PdPt2Ni in Pmmm, uniaxial [010] strain of -1.2% | PET-OMat-S (machine-learned potential) | volume 14 Å³/atom
brownmillerite (Ca2FeAlO5) | PBE+U | volume 12 Å³/atom
GdMn2Sb2 in P-3m1, under 6 GPa | MACE-MPA-0 (machine-learned potential) | volume 22 Å³/atom
rutile HfO2 in P42/mnm | SevenNet-l3i5+D3(BJ) (machine-learned potential) | volume 13 Å³/atom; vs experiment: HfO2 (P21/c): volume 11.53 Å³/atom (diffraction)
GaSb, uniaxial [111] strain of +3% | LDA | volume 29 Å³/atom
HfZrGe2Si2 in C2 | MACE-MPA-0 (machine-learned potential) | volume 17 Å³/atom
WO3 in P-42_1m | GGA-PBE | volume 14 Å³/atom; vs experiment: WO3 (P21/c): volume 13.22 Å³/atom (diffraction)
Re3Sb2S3 in P-62m | PET-OMAD-S (machine-learned potential) | volume 18 Å³/atom